* CrB-type ZrNi: PET-OMat (a learned potential that was trained on PBE), at its own relaxed structure and not DFT's V/N 17 Å³/atom; vs measured: volume = 16.65 Å³/atom (diffraction)
* BeAl6O10 (No. 14): MACE-MPA-0 (a learned potential that was trained on PBE), at its own relaxed structure and not DFT's V/N 9 Å³/atom
* CaZnOS (No. 186): DFT (PBEsol) V/N 17 Å³/atom
* Tl2TeBr6 (P4/mnc): vdW-DF2 V/N 37 Å³/atom; vs measured: volume = 33.10 Å³/atom (diffraction)
* AgAlTe2 (No. 122): DFT (PBE) V/N 31 Å³/atom; vs measured: volume = 29.31 Å³/atom (diffraction)
* perovskite LaInO3: r2SCAN0 V/N 14 Å³/atom; vs measured: volume = 13.97 Å³/atom (295 K, diffraction)
* C14 Laves phase HfMn2: revTPSS V/N 14 Å³/atom; vs measured: volume = 14.79 Å³/atom (diffraction)
* MnPd (No. 221): r2SCAN0 V/N 15 Å³/atom; vs measured: volume = 15.63 Å³/atom (diffraction)
* CsAg5Te3 (No. 136): DFT (r2SCAN) V/N 28 Å³/atom; vs measured: volume = 27.51 Å³/atom (diffraction)
* CsSmGeSe4 (No. 19): PBE0 V/N 33 Å³/atom; vs measured: volume = 31.04 Å³/atom (298 K, diffraction)
* MoBr3 (No. 59): r2SCAN+D3 V/N 29 Å³/atom; vs measured: volume = 28.70 Å³/atom (298 K, diffraction)
* D03 Fe3Si: HSE06+D3 V/N 12 Å³/atom; vs measured: volume = 11.24 Å³/atom (diffraction)
* Td-WTe2: r2SCAN+rVV10 V/N 26 Å³/atom
* AlB2-type NbB2: BLYP V/N 10 Å³/atom
* GdAg2 (No. 139): optB86b-vdW V/N 22 Å³/atom; vs measured: volume = 21.84 Å³/atom (diffraction)
* ZrCl3 (No. 193): DFT (PBEsol) V/N 29 Å³/atom; vs measured: ZrCl3 (C2/m): volume = 40.84 Å³/atom (diffraction)
* Tl2TeI6 (No. 14): MS2 V/N 42 Å³/atom; vs measured: volume = 40.12 Å³/atom (diffraction)
* γ′-Fe4N: r2SCAN0 V/N 11 Å³/atom; vs measured: Fe4N (P-43m): volume = 10.89 Å³/atom (diffraction)
* Ta2NiS5 (No. 63): BEEF-vdW V/N 21 Å³/atom
* Tb3Fe5O12 (No. 230): vdW-DF-cx V/N 12 Å³/atom; vs measured: volume = 12.02 Å³/atom (diffraction)
* Rb3Ti3O(PO4)3(P2O7) (No. 29): DFT (PBEsol) V/N 14 Å³/atom
* L12 Cu3Au (Pm-3m): DFT (PBEsol) V/N 13 Å³/atom; vs measured: volume = 13.08 Å³/atom (diffraction)
* Tl2Te (C2/c): HSEsol V/N 32 Å³/atom; vs measured: volume = 32.68 Å³/atom (293 K, diffraction)
* Y5Pb3 (P63/mcm): PET-OMATPES (a learned potential that was trained on r2SCAN), at its own relaxed structure and not DFT's V/N 29 Å³/atom
* Ba3Cr2O8 (No. 166): r2SCAN+D3 V/N 16 Å³/atom; vs measured: volume = 15.68 Å³/atom (296 K, diffraction)
* Li2In2SiS6 (Cc): PBE+D3 V/N 21 Å³/atom; vs measured: volume = 21.87 Å³/atom (296 K, diffraction)
* D022 TiAl3 (No. 139): PBE+D3 V/N 15 Å³/atom
* monticellite (CaMgSiO4) (No. 62): DFT (PBEsol) V/N 12 Å³/atom; vs measured: volume = 12.24 Å³/atom (diffraction)
* orpiment (As2S3): r2SCAN+D4 V/N 24 Å³/atom; vs measured: volume = 23.14 Å³/atom (diffraction)
* FeO (No. 225): vdW-DF-cx V/N 9 Å³/atom; vs measured: volume = 10.12 Å³/atom (298 K, diffraction)
* β-FeB: optB88-vdW V/N 8 Å³/atom; vs measured: volume = 8.23 Å³/atom (300 K, diffraction)
* graphite (C) (P63/mmc): DFT (PBEsol) V/N 10 Å³/atom; vs measured: volume = 8.82 Å³/atom (diffraction)